DFT results

Crystal	Space group	lab value	Method	Formation energy per atom [eV per atom]
Zr₆MoSb₂	P-62m	-	r²SCAN	-0.50
ScCrSi2S6	P2/c	-	PBE	-0.92
CsMnZrAsS2	Cmcm	-	r2SCAN+rVV10	-1.34
AcSn₂Br₇	Pm	-	r2SCAN+rVV10	-1.43
CeRh₂Hg	Fm-3m	-	PBE	-0.49
Rb₂GeBr₅Cl	I4mm	-	HSE06+D3	-1.31
Co₂Hf₂Ta₂O₁₁	P-1	-	PBE	-2.51
RbCuMnF6	P-4m2	-	r2SCAN+U	-2.53
CuAlS₂	P3m1	-	HSE06	-0.86
NaLi₂P	Fm-3m	-	r²SCAN	-0.66
Tl₂MnCl₅	P4/mmm	-	r2SCAN+U+rVV10	-1.23
Li₂SeO₄·H₂O	P2₁	formation enthalpy = -1420 kJ/mol for Li2SeO4(H2O) (single crystal, 298.15 K, solution calorimetry)	r2SCAN+rVV10	-1.44
RbRa₂Br₅	I4/mcm	-	r2SCAN+rVV10	-2.33
Zn₂(Se₂)₂·11H₂O	P2₁	-	r2SCAN+rVV10	-0.95
CdGa₄Sb₄Te	Cm	-	r2SCAN+rVV10	-0.24
Li₃EuCu₅	R-3m	-	r²SCAN	-0.03
ErCo₂B₂	C2/c	-	PBE	-0.54
Sc₂CuGa₃	I-42d	-	r²SCAN	-0.52
TlCuSe	Pnma	TlCuSe (P4/nmm): formation enthalpy = -81.37 kJ/mol, or -0.2811 eV/atom (298 K, EMF of cells with a Cu+ solid electrolyte)	r²SCAN	-0.32
Eu₂Mn₂S₃I₂	P-3m1	-	PBE	-1.20
PbSnBr₄	P2₁	-	rev-vdW-DF2	-0.85
IrSb2	Pa-3	-	PBE	-0.22
Y₃NF₆	Fd-3m	-	r²SCAN	-3.85
LiZr₂RuS₆	R-3	-	r2SCAN+rVV10	-1.38
Pd₂OCl₂	I4₁/amd	-	r2SCAN+rVV10	-0.63
Li₂Zn₃	P4₁32	-	r²SCAN	-0.14
TiNb₂Br₆	P1	-	r2SCAN+rVV10	-1.12
CdSeO₄	Cmcm	CdSeO4 (phase not stated): formation enthalpy = -633 kJ/mol, or -1.093 eV/atom (single crystal, 298 K)	r2SCAN+rVV10	-1.03
YAgGe	P-62m	-	PBE	-0.68
Rb₂SnGeF₆	Pm	-	rev-vdW-DF2	-2.58
CuMgF₄	P2₁/c	-	r²SCAN	-2.82
RbYS₂	P4/nmm	-	r2SCAN+rVV10	-1.91